Simulation summary

| Crystal | Symmetry | Case | Method | Remark | Result | experimental value |
|---|---|---|---|---|---|---|
| MnFe | P-6m2 | P-6m2-ordered, unlike-pair fraction 56% | DFT (r2SCAN) | - | formation energy 0.6 eV per atom | - |
| La3AuN3 | P4/mmm | uniaxial strain ε = +1.5% along [100] | SOGGA | - | volume 18 Å³ per atom | - |
| Y4AlSiNO8 | P21/c | - | DFT (PBEsol) | - | lattice constant a 7.577 Å; lattice constant b 10.36 Å; lattice constant c 10.80 Å; density 4.594 g/cm³; mean distance to the nearest neighbour 1.912 Å; β of the conventional cell 109.6 ° | a = 7.449, b = 10.393, c = 11.056 Å (300 K, powder XRD, on the paper's own axes) |
| Y2InGa | P4/mmm | - | TM | doubtful: it includes the strain energy of another functional's geometry | formation energy -0.6 eV per atom | - |
| K2CuAuCl6 | I4/mmm | - | DFT (PBEsol) | doubtful: the gap is so narrow that the bands may be crossed or inverted | calculated band gap 0.1 eV | - |
| In3BP2Sb2 | Pm | - | hybrid DFT (HSE06) | - | density of states within about 0.2 eV of the Fermi level 0.281 states/eV per atom | - |
| NpSbS | P4/nmm | - | DFT (PBEsol) | - | elastic constant C13 25.50 GPa; elastic constant C33 162.7 GPa; elastic constant C44 51.53 GPa; largest spin moment on one atom 3.409 μB; Poisson's ratio (Hill average) 0.228; longitudinal speed of sound in a polycrystal 4.021 km/s | - |
| Fe6NO | R-3 | - | r²SCAN+rVV10 | - | density of states within about 0.2 eV of the Fermi level 0.524 states/eV per atom; spin polarisation near the Fermi level -50.43 %; largest spin moment on one atom 2.924 μB | - |
| Ca2AlBiO6 | R3 | - | DFT (PBEsol) | - | median energy of the optical transitions 7.134 eV; hole mass (harmonic mean over directions) 1.924 m_e | - |
| Ga5AlP4As2 | Cm | - | DFT (r2SCAN) | - | hole mass (harmonic mean over directions) 0.231 m_e | - |
| CaCu2VS4 | I-42m | at 3 GPa | DFT (PBEsol) | - | volume 19 Å³ per atom | - |
| Ni2CuAl3 | P3m1 | at the lattice parameters of Ni2AgAl3 | MACE-MPA-0 (machine-learned potential) | - | shear modulus (Hill average) 31.32 GPa; Young's modulus (Hill average) 82.31 GPa; elastic constant C11 99.41 GPa; elastic constant C12 56.26 GPa; elastic constant C13 46.29 GPa; elastic constant C33 184.6 GPa | - |